First-principles data

[r2SCAN+U] Ba₄Cu₃ReO₁₂ in I4/mmm: atomic volume = 13.3 Å³ per atom
[hybrid DFT (HSE06)] TiO₂ in Pmmn: atomic volume = 12.2 Å³ per atom; vs experimental value: TiO2 (P42/mnm): volume 10.38 Å³/atom (diffraction)
[DFT (r2SCAN)] ScHf₈TiN₁₂ in C2/m: atomic volume = 12.2 Å³ per atom
[DFT (r2SCAN)] Li2MgAl20 in Cmmm: atomic volume = 16.2 Å³ per atom
[HSE06+D3] CaGa₄(OH)₂S₄ in P3̄m1: atomic volume = 17.2 Å³ per atom
[DFT (r2SCAN)] Ba₂AlTaO₆ in Fm3̄m: atomic volume = 12.7 Å³ per atom
[DFT (r2SCAN)] PbYO2 in R-3m: atomic volume = 18.3 Å³ per atom
[DFT (r2SCAN)] Mn₄AlSi₃N₈ in P1: atomic volume = 10.8 Å³ per atom
[DFT (r2SCAN)] Zr₇RhInAl in P4mm: atomic volume = 21.3 Å³ per atom
[DFT (r2SCAN)] Tb₃Cu₃AlSi₂ in Cmc2₁: atomic volume = 19.0 Å³ per atom
[DFT (r2SCAN)] CaCu2O4 in P42/mmc: atomic volume = 12.7 Å³ per atom
[r2SCAN+U] Cu₂Ti₅O₁₁ in C2/m: atomic volume = 12.7 Å³ per atom
[DFT (r2SCAN)] Chevrel-phase YbMo₆S₈: atomic volume = 18.4 Å³ per atom; vs experimental value: volume 18.36 Å³/atom (diffraction)
[r2SCAN+rVV10] Rb₂UO₂Cl₄·2H₂O in P1̄: atomic volume = 19.0 Å³ per atom
[DFT (r2SCAN)] Zr₁₉TiSnSb₁₂N₃ in P312: atomic volume = 20.5 Å³ per atom
[DFT (r2SCAN)] ZnZrF₆ in R3̄: atomic volume = 14.7 Å³ per atom
[DFT (r2SCAN)] Cu3Ti3O8 in R-3m: atomic volume = 12.2 Å³ per atom
[r2SCAN+rVV10] KCdAs in P4/nmm: atomic volume = 26.9 Å³ per atom
[DFT (r2SCAN)] NaBiS₂ in I4₁/amd: atomic volume = 23.4 Å³ per atom
[hybrid DFT (HSE06)] LaCoO₃ in Pnma: atomic volume = 10.9 Å³ per atom; vs experimental value: LaCoO3 (Pm-3m): volume 11.15 Å³/atom (diffraction)
[r2SCAN+U] Cd₂Mn₃O₈ in C2/m: atomic volume = 11.3 Å³ per atom; vs experimental value: volume 11.22 Å³/atom (diffraction)
[DFT (r2SCAN)] Gd₂O₃ in R3̄c: atomic volume = 15.3 Å³ per atom; vs experimental value: Gd2O3 (Ia-3): volume 15.70 Å³/atom (diffraction)
[DFT (r2SCAN)] Ru₂MnSn in Cmcm: atomic volume = 15.0 Å³ per atom
[DFT (r2SCAN)] ScHfC2 in R-3m: atomic volume = 12.6 Å³ per atom